DFT results

Q: What does r2SCAN+rVV10 give for hexagonal WMo3Se4S4 (P-6m2)?
A: The electron density-of-states effective mass is 2.0 m_e, the conduction-band effective DOS at 300 K is 6.9e+19 per cm³, the energy offset of the second conduction band from the first is 0.00 eV, the hole mass is 0.99 m_e, the valence-band density-of-states effective mass is 0.99 m_e and the effective density of states at the valence band edge at 300 K is 2.5e+19 per cm³.

Q: What does DFT (r2SCAN) give for orthorhombic Pr3NiGa10 (Pmmm)?
A: The E_f is -0.65 eV atom⁻¹.

Task: estimate the DFT (r2SCAN) result for tetragonal Na2NbPN4 (I-4).
Answer: d_NN(P–N) 1.64 Å, d_NN(Nb–N) 1.93 Å and d_NN(Na–N) 2.47 Å

Q: What does r2SCAN+rVV10 give for cubic Ba6In2NF (Fm-3m)?
A: The real part of the dielectric function at 633 nm is 1.7 and the ε_2 at 633 nm is 9.5.

Task: estimate the r2SCAN+rVV10 result for Ag2SiTe3 (Cmc21).
Answer: bulk modulus divided by modulus of rigidity 3.34, longitudinal sound velocity v_L 3.39 km s⁻¹, transverse speed of sound 1.57 km s⁻¹, average sound velocity 1.77 km s⁻¹, Debye temperature 170 K and minimum phonon thermal conductivity 0.38 W/(m K)

Q: What does r2SCAN+U give for triclinic Sr2LaWO6 (P-1)?
A: The Néel temperature is 13 K, the mean-field transition temperature T_MF is 20 K, the Weiss temperature is -8.7 K and the magnon energy bandwidth is 6.8 meV.

Q: What does r2SCAN+rVV10 give for SnBiSb (P3m1)?
A: The E_f is 0.05 eV atom⁻¹.

Q: What does DFT (r2SCAN) give for orthorhombic Na2NpTeO7 (Ama2)?
A: The a-axis electron effective mass is 14 m_e.

Task: estimate the DFT (r2SCAN) result for Rh3Pt3Zn2 (Pmmm).
Answer: reflectance at a wavelength of 450 nm 63 %, reflectance at a wavelength of 550 nm 75 %, reflectance at a wavelength of 633 nm 78 % and reflectance at a wavelength of 650 nm 78 %

Q: What does DFT (r2SCAN) give for orthorhombic PdCu4Au3 (Pmma)?
A: The small-sphere absorption in water over the 400–700 nm range is 24 μm²/μm³ and the small-sphere absorption in water over the 700–1350 nm range is 3.7 μm²/μm³.

Task: estimate the r2SCAN+rVV10 result for GdRhCl6 (C2).
Answer: E_f -1.75 eV atom⁻¹

Task: estimate the DFT (r2SCAN) result for Ag5GeO4 (P21/c).
Answer: principal EFG component V_zz at the Ge site 2.05 ×10²¹ V/m², quadrupole asymmetry parameter for germanium 0.22, modulus of the germanium nuclear quadrupole coupling e²Qq/h 9.71 MHz and Ge NQR frequency ν_NQR (highest line) 1.61 MHz

Q: What does DFT (r2SCAN) give for monoclinic Ca3In3Ga (C2/m)?
A: The mean Bader effective charge Q_B of Ca is 1.35 e, the mean Bader effective charge Q_B of In is -1.07 e and the mean Bader effective charge Q_B of Ga is -0.86 e.

Q: What does DFT (r2SCAN) give for monoclinic Sc2W2C3 (C2/m)?
A: The Fermi-level DOS including spin-orbit effects is 0.28 per eV per atom and the E_coh with spin-orbit coupling is 7.08 eV atom⁻¹.

Q: What does r2SCAN+rVV10 give for monoclinic In2ThSnTe4 (P2/m)?
A: The m_e* is 1.00 m_e.

Q: What does DFT (r2SCAN) give for tetragonal Ca2Au4AlSi3 (P-4m2)?
A: The CIELAB lightness L* is 73, the CIELAB red-green coordinate a* is 3, the CIELAB b* is 0.00 and the CIELAB chroma C* is 3.

Q: What does r2SCAN+rVV10 give for triclinic C14H15BrClN3O3 (P-1)?
A: The d_NN(H–O) is 1.04 Å, the d_NN(C–H) is 1.08 Å, the d_NN(C–O) is 1.22 Å, the d_NN(C–N) is 1.31 Å, the shortest C–C bond length is 1.35 Å and the d_NN(C–Cl) is 1.72 Å.

Q: What does DFT (r2SCAN) give for Cu2Au6Al (P42/mnm)?
A: The 3d orbital population per Cu atom (occupied states) is 9.8, the copper 3d band centre (filled states only, Fermi level at zero) is -2.52 eV, the 5d orbital population per Au atom (occupied states) is 9.7, the gold 5d band centre (filled states only, Fermi level at zero) is -4.88 eV, the 3p orbital population per Al atom (occupied states) is 2.6 and the aluminum 3p band centre (filled states only, Fermi level at zero) is -4.75 eV.

Task: estimate the DFT (r2SCAN) result for CsTlW2O8 (P-3m1).
Answer: effective mass of conduction electrons within the a–b plane 6.5 m_e and electron mass parallel to the c-axis 11 m_e

Q: What does DFT (r2SCAN) give for tetragonal Y2Cu3GaAl4 (P-4m2)?
A: The Fermi-level density of states is 0.34 per eV per atom.

Q: What does r2SCAN+U give for K2Mn2CrO6 (C2)?
A: The E_f is -2.06 eV atom⁻¹.

Q: What does DFT (r2SCAN) give for orthorhombic Ni5Pt6Ge (Immm)?
A: The plasma energy is 4.76 eV, the rms Fermi velocity ⟨v_F²⟩^(1/2) is 3.55 ×10⁵ m/s, the ρλ is 10.8 ×10⁻¹⁶ Ω m², the minimum unscreened plasma frequency is 4.41 eV, the maximum plasma frequency is 5.18 eV and the ρλ along the most favorable axis is 10.2 ×10⁻¹⁶ Ω m².

Q: What does DFT (r2SCAN) give for monoclinic gadolinium digermanate (Gd2Ge2O7) (C2/m)?
A: The mean Bader effective charge Q_B of Gd is 2.23 e, the mean Bader effective charge Q_B of Ge is 2.51 e and the mean Bader effective charge Q_B of O is -1.36 e.

Task: estimate the r2SCAN+rVV10 shifted to the HSE06 gap result for orthorhombic C2H4N3O4PZn (Pca2_1).
Answer: n_a(589 nm) 1.59, RI at 589 nm (along b) 1.70 and refractive index at 589 nm for light polarized along c 1.64

Q: What does r2SCAN+rVV10 give for triclinic C24H20CdN10O6 (P-1)?
A: The effective electron mass at 5° to the [1−10] direction is 1.2 m_e, the effective mass m_n* for electrons 6° away from the c axis is 24 m_e and the effective electron mass at 18° to the [110] direction is 28 m_e.

Task: estimate the DFT (r2SCAN) result for tetragonal La2Pt4Ge3P (P-4m2).
Answer: imaginary part of the dielectric constant due to interband transitions at 3 eV 9.9 and imaginary part of the dielectric constant due to interband transitions at 5 eV 8.5

Task: estimate the hybrid DFT (HSE06) result for triclinic C10H9Cl2N3O5 (P-1).
Answer: computed E_g 2.03 eV

Task: estimate the r2SCAN+rVV10 result for monoclinic MnPtS4 (C2/m).
Answer: elastic constant C11 37.7 GPa, elastic constant C12 30.3 GPa, elastic constant C13 31.2 GPa, elastic constant C22 165 GPa, elastic constant C23 29.4 GPa and elastic constant C33 122 GPa

Q: What does DFT (r2SCAN) give for orthorhombic ZrBi (Cmcm)?
A: The mean imaginary part of the interband dielectric function from 800 to 2500 nm is 27.

Q: What does DFT (r2SCAN) give for trigonal Ta3NbC2As2 (P3m1)?
A: The d_NN(Ta–C) is 2.21 Å, the d_NN(Nb–C) is 2.24 Å and the d_NN(Ta–As) is 2.66 Å.

Task: estimate the hybrid DFT (HSE06) result for monoclinic C10H22MgO2 (C2/c).
Answer: computed E_g^dir 4.57 eV and computed band-gap energy (incl. SOC) 4.57 eV

Task: estimate the GW (G0W0 from r2SCAN) result for MgZn3Te4 (I-42m).
Answer: computed E_g^dir 2.84 eV, Z_VBM 0.78, quasiparticle residue at the bottom of the conduction band 0.80, computed band-gap energy (incl. SOC) 2.57 eV and computed minimum direct band gap with spin-orbit coupling 2.57 eV
When MgZn3Te4 (alloy, F-43m) is measured, the band gap is 2.4 eV (UV-vis-NIR transmittance).